TM gives monoclinic Ag10AlCd (C2/m, No. 12) a N(E) within ~0.4 eV of E_F of 0.285 states/eV per atom.

DFT-LDA predicts that hexagonal Ni7Pd2 (P-62m, No. 189) has a magnetic moment of 0.55 μB/atom.

DFT (r2SCAN) gives tetragonal CrNi6Sn (P4/mmm, No. 123) (+2% [001] uniaxial strain) a cell volume per atom of 11.8 A^3/atom.

rev-vdW-DF2 predicts that trigonal PtSn2Nb2S10 (P-3m1, No. 164) has a N(E) within ~0.4 eV of E_F of 0.275 states/eV per atom.

HSE12s gives tetragonal CaAg6Ge2 (P4/mmm, No. 123) a cell volume per atom of 19.6 A^3/atom.

DFT (r2SCAN) gives cubic Fr2PdF6 (Fm-3m, No. 225) a hole conductivity effective mass (directional harmonic mean) of 3.605 mₑ, a G_Hill of 6.60 GPa, a polycrystalline Young's modulus (Hill) of 17.64 GPa, an elastic constant C11 of 26.52 GPa and an elastic constant C12 of 13.59 GPa.

DFT (r2SCAN) gives tetragonal LaIrAs (I4_1md, No. 109) a cell volume per atom of 22.2 A^3/atom.

DFT (r2SCAN) gives orthorhombic Cu3PSe4 (Pmn2_1, No. 31) ((001) biaxial strain, ε = -1%) an a of 7.597 Å, a length of lattice vector b of 6.601 Å, a unit-cell parameter c of 6.415 Å, a D_calc of 5.549 g/cm^3, an average nearest-neighbour interatomic distance of 2.306 Å and a min. Cu–1NN distance of 2.373 Å. In experiments on Cu3PSe4 (Pmn21), a = 7.685, b = 6.656, c = 6.377 Å (diffraction, on the paper's own axes).